Calculations on Sc2Au2Al (space group P4/mbm) with r2SCAN meta-GGA yield a Bader partial charge averaged over Sc sites of 1.65 e, a Bader partial charge averaged over Au sites of -1.87 e and a Bader partial charge averaged over Al sites of 0.44 e.
In experiments on LaPO4 (P21/c), the formation enthalpy is -1994 kJ/mol (powder, 298 K, oxide melt solution calorimetry). With r2SCAN meta-GGA, we obtain for hexagonal LaPO4 a ΔE_f of -3.26 eV per atom.
Calculations on ThPt2Ge2 (space group P4/nmm) with r2SCAN meta-GGA yield a N(E_F) of 0.34 per eV per atom.
Calculations on InTiI4 (space group C2/m) with r2SCAN+U+rVV10 yield an electron m* (∥ b) of 1.5 m0.
With r2SCAN + SOC, we obtain for Sc2O2(SeO3) (space group P2_1/c) an energy separation of the spin-split valence bands of 0.00 meV, a VB spin-splitting coefficient α of 0.00 eV Å, an energy separation of the spin-split conduction bands of 0.00 meV and a conduction-band spin-splitting constant α of 0.00 eV Å.
Calculations on UBrCl2 (space group Cmcm) with r2SCAN+rVV10 yield a spacing between the uppermost valence band and the next one of like spin of 0.00 eV.
Calculations on C12H16Cl4N2O6Pd (space group P-1) with r2SCAN+rVV10 shifted to the HSE06 gap yield a refractive index at 589 nm at 44° to the c axis of 1.61, a RI at 589 nm (vibration direction 31° from a) of 1.94 and a refractive index at 589 nm in a direction 18° from the b axis of 1.96.
With r2SCAN meta-GGA, we obtain for Pd5ZnSi (space group P4/mmm) an average interband dielectric loss factor ε″ over the 800–2500 nm band of 22.
Calculations on CaZrWO6 (space group P-31c) with r2SCAN meta-GGA yield a bandgap pressure coefficient α_P of 11.4 meV/GPa, a calculated volumetric deformation potential of the energy gap of -1.06 eV, a calculated derivative of the smallest direct gap with respect to ln V of -0.43 eV and a bulk modulus (K) of 93.3 GPa.
With r2SCAN + SOC, we obtain for BaSn2S3 (space group C2/c) an energy separation of the spin-split valence bands of 0.00 meV, a VB spin-splitting coefficient α of 0.00 eV Å, an energy separation of the spin-split conduction bands of 0.00 meV and a conduction-band spin-splitting constant α of 0.00 eV Å.
With r2SCAN meta-GGA, we obtain for MgPt6Sb (space group Fm-3m) a main component V_zz of the EFG tensor at Mg of 0.00 ×10²¹ V/m² and a main component V_zz of the EFG tensor at Sb of 0.00 ×10²¹ V/m².
Calculations on Ti5H6 (space group Immm) with r2SCAN meta-GGA yield a net magnetic moment μ of 0.01 μB per atom.
With r2SCAN+rVV10, we obtain for C9H7NaO7 (space group P-1) a H 1s PDOS per atom integrated over occupied states of 0.5, a H 1s-band center vs. VBM (occupied states) of -6.37 eV, a C 2p PDOS per atom integrated over occupied states of 2.5, a C 2p-band center vs. VBM (occupied states) of -4.87 eV, an O 2p PDOS per atom integrated over occupied states of 4.8 and an O 2p-band center vs. VBM (occupied states) of -3.49 eV.
With r2SCAN+U, we obtain for CaCoTeO6 (space group Cc) a Co quadrupolar coupling magnitude of 173 MHz, a frequency of the uppermost Co NQR line of 37.2 MHz, a main component V_zz of the EFG tensor at Te of 6.85 ×10²¹ V/m² and an EFG asymmetry parameter η at the Te site of 0.21.
Calculations on La3NiZn (space group C2/m) with r2SCAN meta-GGA yield a La 5d PDOS per atom integrated over occupied states of 2.5, an occupied La 5d band centre relative to E_F of -1.47 eV, a La 4f PDOS per atom integrated over occupied states of 0.2, an occupied La 4f band centre relative to E_F of -1.13 eV, a Ni 3d PDOS per atom integrated over occupied states of 8.8 and an occupied Ni 3d band centre relative to E_F of -1.86 eV.
With r2SCAN meta-GGA, we obtain for MgRhSn4 (space group I4/mcm) a main component V_zz of the EFG tensor at Mg of -1.62 ×10²¹ V/m², an EFG asymmetry parameter η at the Mg site of 0.00, a Mg quadrupolar coupling magnitude of 7.78 MHz, a frequency of the uppermost Mg NQR line of 2.34 MHz, a main component V_zz of the EFG tensor at Rh of -2.47 ×10²¹ V/m² and an EFG asymmetry parameter η at the Rh site of 0.00.
With r2SCAN meta-GGA, we obtain for Ti6Ga2N (space group P4/mmm) a maximum ρλ over the transport axes of 25.1 ×10⁻¹⁶ Ω m².
With HSE06 hybrid DFT, we obtain for BaSr4Fe5O15 (space group Cmmm) a calculated E_g (one spin channel) of 1.84 eV.
Calculations on Na2AmSe3 (space group C2/m) with r2SCAN+rVV10 yield an Am-site μ_spin magnitude (incl. SOC) of 5.44 μ_B, a Se-site μ_spin magnitude (incl. SOC) of 0.22 μ_B and a net spin moment μ_S from a spin-orbit calculation of 4.90 μB per formula unit.
Calculations on Ni6Cu5Si (space group Cmmm) with r2SCAN meta-GGA yield a 450 nm reflectance of 53 %, a 550 nm reflectance of 60 %, a 633 nm reflectance of 64 % and a 650 nm reflectance of 65 %.
With r2SCAN meta-GGA, we obtain for NaLi2BeF6 (space group C2/c) an electron effective mass m_n* (density of states) of 30 m0, a conduction band effective density of states N_c at 300 K of 4.1e+21 per cm³, a spacing of the two lowest conduction bands in the spin channel of the CBM of 0.00 eV, a hole effective mass of 22 m0, a hole DOS mass m_dh of 16 m0 and a valence band effective density of states N_v at 300 K of 1.6e+21 per cm³.
Calculations on Y3Ir2Pd (space group Cmmm) with r2SCAN meta-GGA yield a nearest-neighbour Y–Ir distance of 2.96 angstrom and a nearest-neighbour Y–Pd distance of 2.98 angstrom.
Calculations on Ba7Al4Ge9 (space group Fmm2) with r2SCAN meta-GGA yield a maximum ρλ over the transport axes of 120 ×10⁻¹⁶ Ω m².
Measurements on MgCO3 (magnesite, R-3c) find a refractive index of 1.509 (at 589 nm, along c, pure). Measurements on MgCO3 (trigonal, R-3c) find a refractive index of 1.7 (at 589 nm, in the basal plane, 293 K). With r2SCAN shifted to the HSE06 gap, we obtain for MgCO3 (space group Pnma) a refractive index along the a axis at 589 nm of 1.54, a b-axis refractive index at 589 nm of 1.68 and an index of refraction for c-polarized light (589 nm) of 1.67.
With r2SCAN shifted to the HSE06 gap + SOC, we obtain for C4H14I6N2Pb (space group P2_1/c) a long-wavelength refractive index of 2.09, an optical permittivity ε_opt of 4.37, a RI at 589 nm of 2.28, a long-wavelength birefringence of 0.115, a birefringence value (Δn) at λ = 589 nm of 0.145 and a photon energy at which the direct absorption coefficient reaches 1 μm⁻¹ of 2.00 eV.
With r2SCAN+U+rVV10, we obtain for Rb2CrCl4 (space group I4/mmm) a N(E_F) of 0.10 per eV per atom.
Calculations on Sc4TaCo5 (space group P4/mmm) with r2SCAN meta-GGA yield a second-order elastic constant C11 of 225 GPa, a second-order elastic constant C12 of 70.2 GPa, a second-order elastic constant C13 of 65.4 GPa, a second-order elastic constant C33 of 207 GPa, a second-order elastic constant C44 of 67.1 GPa and a second-order elastic constant C66 of 70.0 GPa.
With r2SCAN meta-GGA, we obtain for MAX-phase V2GaC a N(E_F) of 0.58 per eV per atom.
Calculations on Ba3Ca3As4P2 (space group P-62m) with r2SCAN+rVV10 shifted to the HSE06 gap yield a n_⊥c (λ = 589 nm) of 2.90 and an index of refraction for c-polarized light (589 nm) of 3.94.
Calculations on TlAc2OsO8 (space group P-1) with r2SCAN shifted to the HSE06 gap yield a RI at 589 nm (vibration direction 27° from a) of 2.17, a refractive index at 589 nm at 11° to the c axis of 2.49 and a refractive index at 589 nm in a direction 32° from the b axis of 2.91.
Calculations on BaTe2 (space group C2/m) with HSE06 hybrid DFT yield a calculated bandgap of 0.64 eV.
With r2SCAN+U, we obtain for Bi2Fe2Al2O9 (space group Pbam) a ΔE_f of -2.15 eV per atom.